First-principles data

HSEsol run on V3Se4Te2 (space group P-6m2) finished: maximum spin magnetic moment on a single atom = 1.428 Bohr magnetons
HSE run on CdF6MnPb (space group #149), on the lattice of PbMnZnF6 finished: maximum spin magnetic moment on a single atom = 4.622 Bohr magnetons
r²SCAN run on Mg4O5V (space group #87), spins parallel finished: maximum spin magnetic moment on a single atom = 2.513 Bohr magnetons
BEEF-vdW run on Cl6KNaPu (space group #8) finished: maximum spin magnetic moment on a single atom = 4.329 Bohr magnetons
DD-r2SCANH run on Cl4MnSr (space group #10), spins up-up-down finished: maximum spin magnetic moment on a single atom = 4.635 Bohr magnetons
OFR2 run on Mg7NiO8 (space group #123) finished: maximum spin magnetic moment on a single atom = 1.617 Bohr magnetons
GGA-PBEsol run on Mn3Nb2Ti (space group #123) finished: maximum spin magnetic moment on a single atom = 0.000 Bohr magnetons
r²SCAN run on La4Ni3O10Pd (space group #2) finished: maximum spin magnetic moment on a single atom = 1.602 Bohr magnetons
LDA run on MnS3Se3Sn2 (space group #8) finished: maximum spin magnetic moment on a single atom = 2.893 Bohr magnetons
HISS run on C20H12N4NiS8 (space group P-1), at 1 GPa finished: maximum spin magnetic moment on a single atom = 0.203 Bohr magnetons
LDA+SOC run on FeIn3Zr2 (space group #194) (remark: not the ground state; doubtful) finished: maximum spin magnetic moment on a single atom = 1.363 Bohr magnetons
GGA-PBEsol run on Ni4Pd3Pt (space group #139) (remark: doubtful: the k-mesh, or the interpolation on it, may be too coarse) finished: maximum spin magnetic moment on a single atom = 0.750 Bohr magnetons
r2SCAN+D3(BJ) run on S2Se6VW3 (space group #187) finished: maximum spin magnetic moment on a single atom = 1.059 Bohr magnetons
LAK run on paramelaconite (Cu4O3) finished: maximum spin magnetic moment on a single atom = 0.631 Bohr magnetons; vs measured: ordered moment 0.46 μB (for Cu, on Cu²⁺, the only magnetic site, by neutron diffraction, on a natural single crystal)
HSE run on BiCl6MnRb (space group #149) finished: maximum spin magnetic moment on a single atom = 4.560 Bohr magnetons
HSE run on CuMn2O4 (space group Fd-3m), spins parallel finished: maximum spin magnetic moment on a single atom = 2.492 Bohr magnetons
HISS run on Fe2O3Pr2Se2 (space group #139), -3% biaxial strain in the (001) plane finished: maximum spin magnetic moment on a single atom = 3.245 Bohr magnetons
r²SCAN run on CoF7InSr (space group #15) finished: maximum spin magnetic moment on a single atom = 2.750 Bohr magnetons
GGA-PBEsol run on CuOF (space group C2/m), on the lattice of AgOF finished: maximum spin magnetic moment on a single atom = 0.412 Bohr magnetons
r2SCAN+rVV10 run on Sr2CoZnO2Se2 (space group P3m1) finished: maximum spin magnetic moment on a single atom = 2.490 Bohr magnetons
WC run on Ba3NiO4 (space group #167) finished: maximum spin magnetic moment on a single atom = 1.249 Bohr magnetons
LDA+U run on FeCuBi2O6 (space group R3) (remark: not the ground state; doubtful) finished: maximum spin magnetic moment on a single atom = 3.610 Bohr magnetons
HISS run on MgO3V (space group #148), spins alternating (10-10) planes finished: maximum spin magnetic moment on a single atom = 0.811 Bohr magnetons, energy difference E − EFM (reference initialized as FM) = -130.8 meV per V atom
MS-PBEl run on BaFeO8S2 (space group #164), +1.5% uniaxial strain along [0001] finished: maximum spin magnetic moment on a single atom = 3.705 Bohr magnetons
LDA run on CoGaGe (space group #129), -1.2% biaxial strain in the (001) plane (remark: doubtful: the smearing may have much effect on the result) finished: maximum spin magnetic moment on a single atom = 0.000 Bohr magnetons
TASK run on C4CdCoN4Se4 (space group #82) finished: maximum spin magnetic moment on a single atom = 2.630 Bohr magnetons
r²SCAN run on ClCs2F5FeNa (space group #107) finished: maximum spin magnetic moment on a single atom = 4.223 Bohr magnetons
r²SCAN run on MnPb4Se2Te3 (space group #107), -1.2% biaxial strain in the (001) plane (remark: not the ground state) finished: maximum spin magnetic moment on a single atom = 4.587 Bohr magnetons, elastic strain energy = 3.442 meV per atom, half-trace of the in-plane stress tensor (compression negative) = -1.524 GPa
HSE run on CoF3Tl (space group #123) finished: maximum spin magnetic moment on a single atom = 2.786 Bohr magnetons
HSE run on Cr2FeO6Sn (space group #146) finished: maximum spin magnetic moment on a single atom = 3.721 Bohr magnetons
HSE run on HfNaTe4Ti (space group #8), on the lattice of NaCrHfTe4 finished: maximum spin magnetic moment on a single atom = 0.946 Bohr magnetons
HSE run on CrN4Sc3 (space group #13) (remark: not the ground state) finished: maximum spin magnetic moment on a single atom = 2.851 Bohr magnetons